Simulation summary

A bromine-for-chlorine substitution (site 1 of 2) in Fr2TaSCl5 in I4mm (1 in 20) was studied in hybrid DFT (HSE06), where its calculated largest spacing between adjacent energy levels near the Fermi level equals 3.470 eV and its calculated energy gap between occupied and unoccupied states equals 3.470 eV.
The neutral ruthenium vacancy in Li4RuH6 in R-3c (44-atom cell) was studied in DFT-PBEsol, where its calculated largest spacing between adjacent energy levels near the Fermi level equals 2.352 eV and its calculated energy gap between occupied and unoccupied states equals 0.000 eV.
Within hybrid DFT (HSE06), a neutral Li interstitial in Cs2LiBi in Cmcm (32-atom cell) is found to have a calculated largest spacing between adjacent energy levels near the Fermi level of 0.820 eV and a calculated energy gap between occupied and unoccupied states of 0.000 eV.
Ga substituting for Ge in Mg2GeO4 in Imma (1 in 4) was studied in hybrid DFT (HSE06), where its calculated largest spacing between adjacent energy levels near the Fermi level equals 4.083 eV, its calculated energy gap between occupied and unoccupied states equals 0.000 eV, its total spin magnetic moment of the cell equals 1 Bohr magnetons and its maximum site-projected spin moment equals 0.297 Bohr magnetons. Experimentally, Mg2GeO4 (spinel, Fd-3m) has an optical gap of 5.1 eV (film, spectroscopic ellipsometry).
Within hybrid DFT (HSE06), Hf3VO8 in C2/m (remark: doubtful) is found to have a calculated largest spacing between adjacent energy levels near the Fermi level of 2.756 eV.
Within hybrid DFT (HSE06), rutile SnO2 is found to have a calculated largest spacing between adjacent energy levels near the Fermi level of 2.796 eV and a calculated energy gap between occupied and unoccupied states of 2.796 eV. Experimentally, SnO2 (P42/mnm) has a band gap of 3.6 eV (bulk).
Within hybrid DFT (HSE06), a phosphorus-for-oxygen substitution (site 2 of 2) in LaScBi2O6 in R3 (1 in 24) is found to have a calculated largest spacing between adjacent energy levels near the Fermi level of 1.637 eV, a calculated energy gap between occupied and unoccupied states of 1.313 eV, a total spin magnetic moment of the cell of 1 Bohr magnetons and a maximum site-projected spin moment of 0.387 Bohr magnetons.
The neutral indium vacancy (site 2 of 2) in MnIn2HfO6 in R3 (40-atom cell) was studied in DFT (r2SCAN), where its calculated largest spacing between adjacent energy levels near the Fermi level equals 0.493 eV and its calculated energy gap between occupied and unoccupied states equals 0.394 eV.
The neutral phosphorus vacancy (site 4 of 4) in B3P2Sb in P3m1 (48-atom cell) was studied in HISS (remark: doubtful: the cell, or its vacuum, may be too small for this result), where its calculated largest spacing between adjacent energy levels near the Fermi level equals 0.794 eV, its calculated energy gap between occupied and unoccupied states equals 0.794 eV and its maximum site-projected spin moment equals 0.385 Bohr magnetons.
Within DD-r2SCANH, a tin-for-lead substitution (next to 6 S) in Pb4S3Se in R-3m (1 in 16) is found to have a calculated largest spacing between adjacent energy levels near the Fermi level of 0.643 eV and a calculated energy gap between occupied and unoccupied states of 0.643 eV.
Within r2SCAN+rVV10, a sodium-for-lithium substitution in LiCd2GaSe4 in I-4 (1 in 4) is found to have a calculated largest spacing between adjacent energy levels near the Fermi level of 1.627 eV and a calculated energy gap between occupied and unoccupied states of 1.627 eV.
Within DFT (LDA), a cadmium-for-gallium substitution in Ga2Al3N5 in Imm2 (1 in 10) (remark: doubtful: the moment doesn't fit the electron count, so bands are partly filled on this k-mesh) is found to have a calculated largest spacing between adjacent energy levels near the Fermi level of 2.670 eV and a calculated energy gap between occupied and unoccupied states of 0.000 eV. In experiments on Ga2Al3N5 (alloy, P63mc), the band gap is 5.0 eV (film, 10 K, band-edge photoluminescence peak).
Within hybrid DFT (HSE06), K2PdF6 in P-3m1 is found to have a calculated largest spacing between adjacent energy levels near the Fermi level of 4.560 eV and a calculated energy gap between occupied and unoccupied states of 4.560 eV.
The neutral sulfur vacancy (next to 1 Cd and 3 Zn) in Cd2Zn3S2Te3 in R3m (30-atom cell) was studied in MS-PBEl, where its calculated largest spacing between adjacent energy levels near the Fermi level equals 1.199 eV and its calculated energy gap between occupied and unoccupied states equals 1.199 eV.
Within HISS, a ruthenium-for-zirconium substitution in monoclinic ZrO2 (25% Ru) is found to have a calculated largest spacing between adjacent energy levels near the Fermi level of 2.890 eV, a calculated energy gap between occupied and unoccupied states of 2.890 eV, a total spin magnetic moment of the cell of 2 Bohr magnetons and a maximum site-projected spin moment of 1.352 Bohr magnetons. As measured, undoped ZrO2 (P21/c) has a band gap of 5.5 eV.
Neutral antisite antimony on the phosphorus sublattice (site 5 of 5) in In4Al4P5Sb3 in Pm (64-atom cell) was studied in RS-DDH+SOC, where its calculated largest spacing between adjacent energy levels near the Fermi level equals 0.686 eV and its calculated energy gap between occupied and unoccupied states equals 0.686 eV.
Within hybrid DFT (HSE06), Nb substituting for Gd in hexagonal Gd2O3 in P-3m1 (1 in 12) (remark: doubtful) is found to have a calculated largest spacing between adjacent energy levels near the Fermi level of 3.529 eV, a calculated energy gap between occupied and unoccupied states of 1.514 eV, a total spin magnetic moment of the cell of 75 Bohr magnetons and a maximum site-projected spin moment of 6.843 Bohr magnetons. Measurements on undoped Gd2O3 (Ia-3) find a band gap of 5.4 eV (at an unstated temperature).
Within hybrid DFT (HSE06), Si substituting for Al (next to 2 As and 2 P) in InAl3P2As2 in P-4m2 (1 in 12) (remark: doubtful: differences from other cells or methods may come from unequal k-meshes, smearings or other settings) is found to have a calculated largest spacing between adjacent energy levels near the Fermi level of 1.539 eV.
Within hybrid DFT (HSE06), InAl2As3 in P3m1 is found to have a calculated largest spacing between adjacent energy levels near the Fermi level of 1.643 eV and a calculated energy gap between occupied and unoccupied states of 1.643 eV.
Within TPSS, a phosphorus-for-sulfur substitution in CoAsS in P2_13 (25% P) is found to have a calculated largest spacing between adjacent energy levels near the Fermi level of 0.465 eV and a calculated energy gap between occupied and unoccupied states of 0.000 eV. As measured, undoped CoAsS (cobaltite, Pca21) has a band gap of 0.6 eV (298 K).
Within hybrid DFT (HSE06), a copper-for-bismuth substitution in SrBi2O6 in P-31m (1 in 6) is found to have a calculated largest spacing between adjacent energy levels near the Fermi level of 2.197 eV and a calculated energy gap between occupied and unoccupied states of 2.197 eV. When undoped SrBi2O6 (PbSb2O6 type, P-31m) is measured, the band gap is 1.93 eV.
MgCd4Zn3S8 in Cm was studied in PBE0, where its calculated largest spacing between adjacent energy levels near the Fermi level equals 3.311 eV and its calculated energy gap between occupied and unoccupied states equals 3.311 eV.
Sr3V2O8 in R-3m was studied in HISS, where its calculated largest spacing between adjacent energy levels near the Fermi level equals 6.248 eV and its calculated energy gap between occupied and unoccupied states equals 6.248 eV. In experiments on it, the band gap is 3.45 eV (powder, 295 K, UV-visible diffuse reflectance).
An arsenic-for-selenium substitution (site 4 of 4) in BaGe3Se4 in Pm (1 in 16) was studied in hybrid DFT (HSE06) (remark: doubtful: the cells may differ in a second way, such as a distortion that only some of them made, so their differences needn't come from the stated change), where its calculated largest spacing between adjacent energy levels near the Fermi level equals 0.827 eV and its calculated energy gap between occupied and unoccupied states equals 0.000 eV.
Within M06-2X, the neutral aluminum vacancy (site 2 of 2) in In3Al3B2N8 in Cmm2 (32-atom cell) (remark: doubtful: the moment doesn't fit the electron count, so bands are partly filled on this k-mesh) is found to have a calculated largest spacing between adjacent energy levels near the Fermi level of 0.620 eV, a calculated energy gap between occupied and unoccupied states of 0.000 eV, a total spin magnetic moment of the cell of 2 Bohr magnetons and a maximum site-projected spin moment of 0.507 Bohr magnetons.
Within hybrid DFT (HSE06), an iodine-for-sulfur substitution (site 1 of 2) in Cd2SSe in I2_12_12_1 (1 in 8) is found to have a calculated largest spacing between adjacent energy levels near the Fermi level of 1.619 eV and a calculated energy gap between occupied and unoccupied states of 0.000 eV.
A neutral native tellurium interstitial in Zn5Se3Te2 in R3m (40-atom cell) was studied in M05, where its calculated largest spacing between adjacent energy levels near the Fermi level equals 2.541 eV and its calculated energy gap between occupied and unoccupied states equals 2.541 eV.
Within hybrid DFT (HSE06), a neutral Se vacancy (next to 2 Bi, 3 In and 1 La) in LaIn2BiSe4 in P2/m (32-atom cell) is found to have a calculated largest spacing between adjacent energy levels near the Fermi level of 1.004 eV and a calculated energy gap between occupied and unoccupied states of 1.004 eV.
Within hybrid DFT (HSE06), Cu substituting for Pt in HfZr2Pt4Sb4 in Fmm2 (1 in 12) is found to have a calculated largest spacing between adjacent energy levels near the Fermi level of 1.106 eV and a calculated energy gap between occupied and unoccupied states of 0.000 eV.
A platinum-for-copper substitution in chalcopyrite-type CuPN2 (1 in 8) was studied in DFT (r2SCAN), where its calculated largest spacing between adjacent energy levels near the Fermi level equals 0.945 eV and its calculated energy gap between occupied and unoccupied states equals 0.455 eV.
The neutral carbon vacancy in MnCO3 in P2/c (40-atom cell) was studied in hybrid DFT (HSE06) (remark: not the ground state), where its calculated largest spacing between adjacent energy levels near the Fermi level equals 1.111 eV, its calculated energy gap between occupied and unoccupied states equals 0.175 eV, its total spin magnetic moment of the cell equals 36 Bohr magnetons and its maximum site-projected spin moment equals 4.495 Bohr magnetons.
Within DD-PBE0, a bromine-for-oxygen substitution in akimotoite (MgSiO3) (2.38% Br) is found to have a calculated largest spacing between adjacent energy levels near the Fermi level of 4.422 eV, a calculated energy gap between occupied and unoccupied states of 3.729 eV, a total spin magnetic moment of the cell of 1 Bohr magnetons and a maximum site-projected spin moment of 0.305 Bohr magnetons. Measurements on undoped MgSiO3 (enstatite, Pbca) find a band gap of 8.8 eV (300 K, normal-incidence specular reflectance).